When C15 ZrZn₂ is calculated with r2SCAN, the volume is 16.5 Å³ per atom. Experimentally, it has a volume of 16.86 Å³/atom (diffraction).
When the hafnium tin oxide HfSnO₄ [P4/mmm, No. 123] (at 8 GPa) is calculated with PET-OMat-S+D3(BJ) (machine-learned potential), the volume is 10.6 Å³ per atom.
We ran MACE-MPA-0 (machine-learned potential) on Mn2IrCoGe2 [P-6m2] and found that its volume is 13.6 Å³ per atom.
When rock-salt NbC [Fm-3m] is calculated with LDA, the volume is 10.9 Å³ per atom. In experiments on NbC (Fm-3m), the volume is 11.16 Å³/atom (diffraction).
When PdMnSb [I-4m2] is calculated with PBEsol (remark: not the ground state), the volume is 19.3 Å³ per atom. In the lab, PdMnSb (F-43m) shows a volume of 20.16 Å³/atom (diffraction).
We ran r2SCAN on the lead hafnium titanium oxide Pb₂HfTiO₆ [Fm-3m, No. 225] (-1% isotropic strain within the (001) plane) and found that its volume is 12.9 Å³ per atom.
When the hafnium niobium oxide Hf₃NbO₈ [I-42m, No. 121] (uniaxial strain ε = -1.5% along [001]) is calculated with MACE-MPA-0 (machine-learned potential), the volume is 11.1 Å³ per atom.
We ran rSCAN on zinc-blende AlP and found that its volume is 20.5 Å³ per atom.
We ran PBEsol on GeSi₂ [P3m1, No. 156] and found that its volume is 21.0 Å³ per atom.
When NaLaRu2O6 [I-42m] (-1.6% biaxial strain in the (001) plane) is calculated with SevenNet-0 (machine-learned potential), the volume is 11.8 Å³ per atom.
We ran PBEsol on LiLaAg₂ intermetallic [P4/mmm, No. 123] and found that its volume is 22.3 Å³ per atom.
We ran PET-OMat-S (machine-learned potential) on Ge₅Si₉ [Imm2, No. 44] and found that its volume is 21.5 Å³ per atom.
When HgMgSeTe [R3m, No. 160] is calculated with PBEsol, the volume is 30.5 Å³ per atom.
We ran PET-MAD-S 1.6+D3(BJ) (machine-learned potential) on the gallium aluminum phosphide GaAl₇P₈ [R3m, No. 160] (-1% isotropic strain within the (11-20) plane) and found that its volume is 19.9 Å³ per atom.
When AlTaO4 [Cmmm] (+2% biaxial strain in the (100) plane) is calculated with LDA, the volume is 10.5 Å³ per atom. Experimentally, unstrained AlTaO4 (C2/m) has a volume of 11.73 Å³/atom (diffraction).
When MnCo4Ni3 [P-4m2] is calculated with PET-OMat-S (machine-learned potential), the volume is 11.0 Å³ per atom.